First-principles data

AuCu2In [I-4m2] by PET-OMat-S (machine-learned potential) (remark: without LO-TO splitting) => highest phonon wavenumber at q = 0 (without LO–TO splitting) 169 cm⁻¹
Ag2CdSiS2Se2 [Fmm2] by PBEsol (remark: without LO-TO splitting) => highest phonon wavenumber at q = 0 (without LO–TO splitting) 459 cm⁻¹
ordered In1.5Ga0.5NAs [P3m1] by PET-MAD-S 1.6 (machine-learned potential) (remark: without LO-TO splitting) => highest phonon wavenumber at q = 0 (without LO–TO splitting) 542 cm⁻¹
CsRbHCl [R3m], +1.6% equibiaxial strain in (0001), other strain components zero by PET-OMat-S (machine-learned potential) (remark: without LO-TO splitting) => highest phonon wavenumber at q = 0 (without LO–TO splitting) 462 cm⁻¹
La3Bi6SbAs2 [C2/m], ε_biax = +0.5% in the (010) plane by PBEsol (remark: without LO-TO splitting) => highest phonon wavenumber at q = 0 (without LO–TO splitting) 139 cm⁻¹
GaBNP [P3m1], under 2 GPa by r2SCAN (remark: without LO-TO splitting) => highest phonon wavenumber at q = 0 (without LO–TO splitting) 881 cm⁻¹
Y2CoAl3 [Cm] by PET-OMat-S (machine-learned potential) (remark: without LO-TO splitting) => highest phonon wavenumber at q = 0 (without LO–TO splitting) 341 cm⁻¹
PtTe [R3m] by HSE06 (remark: without LO-TO splitting) => highest phonon wavenumber at q = 0 (without LO–TO splitting) 197 cm⁻¹ [experiment: PtTe (R-3m): highest zone-centre phonon = 185.1 cm⁻¹ (film, Raman)]
ordered Mg0.25Cd0.75S0.25Te0.75 [P3m1] by PBEsol (remark: without LO-TO splitting) => highest phonon wavenumber at q = 0 (without LO–TO splitting) 273 cm⁻¹
L12 HfPt3, ε_biax = -2.25% in the (001) plane by r2SCAN (remark: without LO-TO splitting) => highest phonon wavenumber at q = 0 (without LO–TO splitting) 181 cm⁻¹
ordered Ba0.5Sr0.25Ca0.25Se [P2/m] by SevenNet-l3i5 (machine-learned potential) (remark: without LO-TO splitting) => highest phonon wavenumber at q = 0 (without LO–TO splitting) 161 cm⁻¹
stannite CZGeS, ε = +2.4% along [001], all other strain components zero by MACE-MPA-0+D3(BJ) (machine-learned potential) (remark: without LO-TO splitting) => highest phonon wavenumber at q = 0 (without LO–TO splitting) 342 cm⁻¹
MnBi2 [Pnnm] by PET-OMat-S (machine-learned potential) (remark: not the ground state; without LO-TO splitting) => highest phonon wavenumber at q = 0 (without LO–TO splitting) 201 cm⁻¹
SrAl2Bi2 [P63/mmc] by PET-OMAD-S (machine-learned potential) (remark: without LO-TO splitting) => highest phonon wavenumber at q = 0 (without LO–TO splitting) 369 cm⁻¹
ordered Sn0.5Ge1.5C [P3m1] by PBEsol (remark: without LO-TO splitting) => highest phonon wavenumber at q = 0 (without LO–TO splitting) 639 cm⁻¹
Pb3GeSn2 [P3m1] by r2SCAN (remark: without LO-TO splitting) => highest phonon wavenumber at q = 0 (without LO–TO splitting) 193 cm⁻¹
Cu2HfAs2 [P-3m1] by SG4 (remark: without LO-TO splitting) => highest phonon wavenumber at q = 0 (without LO–TO splitting) 242 cm⁻¹
Pt3Au6ZnHg2 [Cmm2], ε_biax = -2% in the (100) plane by PBEsol (remark: without LO-TO splitting) => highest phonon wavenumber at q = 0 (without LO–TO splitting) 169 cm⁻¹
BeCdSe2 [Cm], under 1 GPa by r2SCAN (remark: without LO-TO splitting) => highest phonon wavenumber at q = 0 (without LO–TO splitting) 505 cm⁻¹
In2AlP2As [Cm], at 0.5 GPa by SevenNet-0+D3(BJ) (machine-learned potential) (remark: without LO-TO splitting) => highest phonon wavenumber at q = 0 (without LO–TO splitting) 393 cm⁻¹
RhGaS [Pmn21], +2% uniaxial strain along [010] by r2SCAN (remark: without LO-TO splitting) => highest phonon wavenumber at q = 0 (without LO–TO splitting) 392 cm⁻¹
HfAuLi2 [F-43m], lattice parameters set to HfAuZn2 values by LDA (remark: without LO-TO splitting) => highest phonon wavenumber at q = 0 (without LO–TO splitting) 403 cm⁻¹
Sc2TiO [P63/mmc] by PBEsol (remark: without LO-TO splitting) => highest phonon wavenumber at q = 0 (without LO–TO splitting) 400 cm⁻¹
TaIrCu [Imm2] by HSE06 (remark: without LO-TO splitting) => highest phonon wavenumber at q = 0 (without LO–TO splitting) 230 cm⁻¹
Rb2PbF2Cl2 [I4/mmm] by r2SCAN (remark: without LO-TO splitting) => highest phonon wavenumber at q = 0 (without LO–TO splitting) 199 cm⁻¹
Zr4TiIn [P4/mmm] by PBEsol (remark: without LO-TO splitting) => highest phonon wavenumber at q = 0 (without LO–TO splitting) 227 cm⁻¹
Ba2SrRuO6 [R-3] by r2SCAN (remark: not the ground state; without LO-TO splitting) => highest phonon wavenumber at q = 0 (without LO–TO splitting) 738 cm⁻¹
Cr3WSb8 [P422], ε_biax = -2.4% in the (110) plane by r2SCAN (remark: without LO-TO splitting) => highest phonon wavenumber at q = 0 (without LO–TO splitting) 225 cm⁻¹
ordered Cd0.2Hg0.6Zn0.2S [R3m] by MACE-MPA-0 (machine-learned potential) (remark: without LO-TO splitting) => highest phonon wavenumber at q = 0 (without LO–TO splitting) 294 cm⁻¹
Co2PtNi2 [C2/m] by PBEsol (remark: without LO-TO splitting) => highest phonon wavenumber at q = 0 (without LO–TO splitting) 253 cm⁻¹
Ni3Sn [P63/mmc], +1.6% biaxial strain in the (10-10) plane, other dimensions held by SevenNet-l3i5 (machine-learned potential) (remark: without LO-TO splitting) => highest phonon wavenumber at q = 0 (without LO–TO splitting) 235 cm⁻¹
Ga2AlBAs4 [P3m1] by r2SCAN (remark: without LO-TO splitting) => highest phonon wavenumber at q = 0 (without LO–TO splitting) 614 cm⁻¹